Calculated properties

We ran r2SCAN on Te (space group Cmmm) and found that its density of states within about 0.4 eV of the Fermi level is 0.549 states/eV per atom.
We ran r2SCAN on rock-salt CHf and found that its density of states within about 0.2 eV of the Fermi level is 0.130 states/eV per atom.
We ran PBEsol on zinc-blende SZn (space group F4̄3m) (biaxial ε∥ = +1.5%, (110) plane) and found that its static dielectric constant is 9.2. Experimentally, unstrained SZn (F-43m) has a static permittivity of 8.37 (300 K).
When TaNbAsP (space group Cm) (-2.4% uniaxial strain along [010]) is calculated with SevenNet-l3i5 (machine-learned potential), the energy relative to the unstrained cell is 6.057 meV/atom and the uniaxial stress, positive in tension is -4.746 GPa.
We ran MACE-MPA-0 (machine-learned potential) on HgS₂Zn (space group P6̄m2) and found that its shear modulus (Hill average) is 15.31 GPa, its Young's modulus (Hill average) is 41.92 GPa, its elastic constant C11 is 93.37 GPa, its elastic constant C12 is 68.83 GPa, its elastic constant C13 is 36.04 GPa and its elastic constant C33 is 53.67 GPa.
When LaLuO₃ (space group C2/m) (uniaxial strain ε = -1% along [100]) is calculated with vdW-DF2, the theoretical smallest direct gap is 4.044 eV. In the lab, unstrained LaLuO3 (perovskite, Pnma) shows an optical gap of 5.6 eV.
We ran SevenNet-l3i5 (machine-learned potential) on HfMgO₈Ta₂ (space group C2) (uniaxial strain ε = -0.5% along [001]) and found that its energy relative to the unstrained cell is 0.237 meV/atom and its uniaxial stress, positive in tension is -1.340 GPa.
We ran PBEsol on AuCoMn₂ (space group P4/mmm) (+5.4% [110]/[001] shear strain) (remark: not the ground state) and found that its density of states within about 0.2 eV of the Fermi level is 0.527 states/eV per atom, its mean Fermi velocity is 4.405 10⁵ m/s, its spin polarisation near the Fermi level is -15.38 %, its largest spin moment on one atom is 3.365 μB, its energy relative to the unstrained cell is 13.78 meV/atom and its shear stress is 6.003 GPa.
When S₂SeSn₃ (space group P3̄m1) is calculated with PET-OMAD-S (machine-learned potential), the volume is 24.5 Å³ per atom.
When K2Zn3P2I2 (space group Ima2) is calculated with PBE, the mean electron effective mass is 0.25 electron masses.
When Al₂NV₃ (space group P4₁32) (biaxial ε∥ = +3%, (001) plane) is calculated with r2SCAN, the density of states within about 0.4 eV of the Fermi level is 0.587 states/eV per atom, the energy relative to the unstrained cell is 25.62 meV/atom and the mean in-plane stress, positive in tension is 11.10 GPa.
We ran r2SCAN on HfO₉Sr₃Ti₂ (space group P4/mmm) (biaxial ε∥ = -1.6%, (110) plane) and found that its strain normal to the (110) plane is 1.048 %.
We ran PET-OMat-S (machine-learned potential) on CN₅V₅Zr (space group P3m1) (biaxial ε∥ = +1%, (0001) plane) and found that its volume is 9.4 Å³ per atom.
We ran PBEsol on SnSiGe2 (space group Fmm2) (+1% biaxial strain in the (001) plane) and found that its volume is 26.5 Å³ per atom.
We ran MACE-MPA-0+D3(BJ) (machine-learned potential) on PbCd2I6 (space group R3m) and found that its bulk modulus is 15 GPa.
When ecandrewsite (O₃TiZn) (+2.4% axial strain along [112̄0] at fixed cross-section) is calculated with PBE, the energy relative to the unstrained cell is 5.288 meV/atom and the uniaxial stress, positive in tension is 7.026 GPa.
We ran HSE06@PBE on O₄SiSn (space group Cmmm) (+4.5% [100]/[010] shear strain) and found that its theoretical smallest direct gap is 4.063 eV.
When BaO₆SrTi₂ (space group P4/mmm) (biaxial ε∥ = +1%, (001) plane) is calculated with PBEsol, the lattice constant a is 3.971 Å, the lattice constant c is 7.810 Å, the density is 5.619 g/cm³, the mean distance to the nearest neighbour is 2.124 Å, the shortest distance from Ba to its first shell of neighbours is 2.808 Å and the longest distance from Ba to its first shell of neighbours is 2.826 Å.
We ran PBEsol on α-Zr (space group P6₃/mmc) (biaxial ε∥ = +2%, (101̄0) plane) and found that its volume is 22.9 Å³ per atom. Measurements on unstrained Zr (P63/mmc) find a volume of 23.28 Å³/atom (diffraction).
We ran PET-MAD-S 1.6+D3(BJ) (machine-learned potential) on Sc3AlN4 (space group R-3m) (+1.5% biaxial strain in the (10-10) plane) and found that its energy relative to the unstrained cell is 7.033 meV/atom and its mean in-plane stress, positive in tension is 7.034 GPa.
We ran rev-vdW-DF2 on Ge4SSe2Te (space group Pm) and found that its volume is 24.1 Å³ per atom.
We ran PBE on MnNa₂NiO₄ (space group I4̄m2) (biaxial ε∥ = -0.8%, (100) plane) and found that its net magnetic moment is 0.40 μB per atom.
When PbSiC2 (space group P3m1) (P3m1 order with 38% unlike pairs) is calculated with HSE06@PBE, the theoretical band gap is 0.99 eV.
When Ti3MoAl8 (space group Imm2) is calculated with PBEsol, the longest distance from Ti to its first shell of neighbours is 3.048 Å.
When ilmenite O₃SnZn (biaxial ε∥ = +2%, (0001) plane) is calculated with GLLB-SC, the theoretical band gap is 3.11 eV. As measured, unstrained O3SnZn (R-3) has a band gap of 3.7 eV (powder, optical absorption).
When CNb₆P₅ (space group P2/m) is calculated with PET-OMat-S (machine-learned potential), the volume is 15.8 Å³ per atom.
When ZnSiSb2 (space group P3m1) (+2.4% uniaxial strain along [0001]) is calculated with SevenNet-0 (machine-learned potential), the volume is 28.7 Å³ per atom.
We ran PBEsol on Ca₂Cl₂CuO₂ (space group I4/mmm) (biaxial ε∥ = -1.2%, (001) plane) and found that its density of states within about 0.2 eV of the Fermi level is 0.113 states/eV per atom, its energy relative to the unstrained cell is 3.063 meV/atom and its mean in-plane stress, positive in tension is -2.582 GPa.
We ran SevenNet-l3i5 (machine-learned potential) on C15 CaNi₂ (space group Fd3̄m) (pressurized to 1.5 GPa) and found that its volume is 15.2 Å³ per atom.
When Si₂Ti (space group Fm3̄m) is calculated with LDA, the density is 3.486 g/cm³, the mean distance to the nearest neighbour is 2.525 Å, the lattice constant a is 5.831 Å and the mean distance from the Ti site to its 8 nearest neighbours is 2.525 Å. Measurements on Si2Ti (Fddd) find a density of 4 g/cm³ (300 K).
When GeMnN₂ (space group P3m1) (biaxial ε∥ = +2%, (0001) plane) is calculated with PBE (remark: not the ground state; doubtful), the net magnetic moment is 0.79 μB per atom.
When ThFe2 (space group Fd-3m) (spins alternating (001) planes) is calculated with r2SCAN, the density of states within about 0.2 eV of the Fermi level is 1.227 states/eV per atom and the largest spin moment on one atom is 1.885 μB.